| compound | symmetry | system | theory | remark | result | observed |
|---|---|---|---|---|---|---|
| GaVO4 | Cmcm, #63 | - | DFT (PBEsol) | - | hole mass (harmonic mean over directions) 1.757 m_e; shear modulus (Hill average) 58.71 GPa; Young's modulus (Hill average) 148.1 GPa; Poisson's ratio (Hill average) 0.262; longitudinal speed of sound in a polycrystal 6.396 km/s; transverse speed of sound in a polycrystal 3.634 km/s | - |
| SnSi4Ge2C | Cm, #8 | - | DFT (PBEsol) | - | longitudinal speed of sound in a polycrystal 6.046 km/s; transverse speed of sound in a polycrystal 3.388 km/s; elastic Debye temperature 420.9 K | - |
| SnZrSe4 | I-4, #82 | - | rev-vdW-DF2 | - | shear modulus (Hill average) 8.39 GPa; Young's modulus (Hill average) 21.77 GPa; elastic constant C11 23.20 GPa; elastic constant C12 10.67 GPa; elastic constant C13 17.37 GPa | - |
| MgTlF3 fluoroperovskite | - | P = 8 GPa | hybrid DFT (HSE06) | - | calculated band gap 5.1 eV | - |
| rock-salt CsF | Fm-3m | - | DFT-LDA | - | volume 24 Å³/atom | volume 27.11 Å³/atom (diffraction) |
| RuSi2 | I4/mcm, #140 | using the CoSi2 cell parameters | hybrid DFT (HSE06) | without LO-TO splitting | highest zone-center phonon frequency 565 cm-1 | - |
| In3NSb2 | I-4m2, #119 | - | DFT (r2SCAN) | - | formation energy 0.1 eV/atom | - |
| In4P2AsSb | P3m1, #156 | (0001) biaxial strain, ε = -1% | DFT-LDA | - | volume 27 Å³/atom | - |
| Co3Ir | P-6m2 | - | DFT (r2SCAN) | doubtful: two programs disagree under PBEsol | net magnetic moment 1.5 μB/atom | - |
| Ba3MgO4 | Pmmm, #47 | - | DFT (PBEsol) | doubtful | mean electron effective mass 0.61 m_e | - |
| SnBiTe3 | R-3, #148 | - | r2SCAN+D3(BJ) | - | volume 36 Å³/atom | - |
| Mn2CoGe | F-43m, #216 | +1.5% axial strain in the [001] direction | DFT (r2SCAN) | without LO-TO splitting | highest zone-center phonon frequency 275 cm-1 | - |